[PET-OMat-S (machine-learned potential)] VSe (No. 63), Pt substituting for vanadium (Pt_V), 1/16 substitution (remark: doubtful): energy of substitution = 1.11 eV
[DFT-LDA] Nb2WRuO8 (No. 65): average DOS within approximately ±0.4 eV of the Fermi level = 0.323 states/eV per atom
[MACE-MPA-0 (machine-learned potential)] MgTiO3 (P-1) (remark: without LO-TO splitting): highest Γ-point phonon frequency = 815 cm-1; vs measured: MgTiO3 (R-3): highest zone-centre phonon 714 cm⁻¹ (powder, 293 K, Raman spectroscopy)
[HLE16] PbMnBr4 (No. 10), nanosheet, 2L: net spin moment = 0.83 μB/atom
[r²SCAN] CdZn3S2Se2 (No. 38): unit cell dimension a = 3.996 Å, lattice constant b = 7.968 Å, lattice constant c = 11.33 Å
[HSE] RbZnI3(001) (No. 12), slab thickness = 17.5 Å: calculated direct gap E_g,dir = 4.338 eV
[r²SCAN] Cu5Al(10-10) (No. 189), slab thickness = 7.6 Å: average DOS within approximately ±0.2 eV of the Fermi level = 0.320 states/eV per atom
[DD-r²SCANH] Li2ZnSiSe2Te2 (No. 5): calculated band gap E_g = 2.57 eV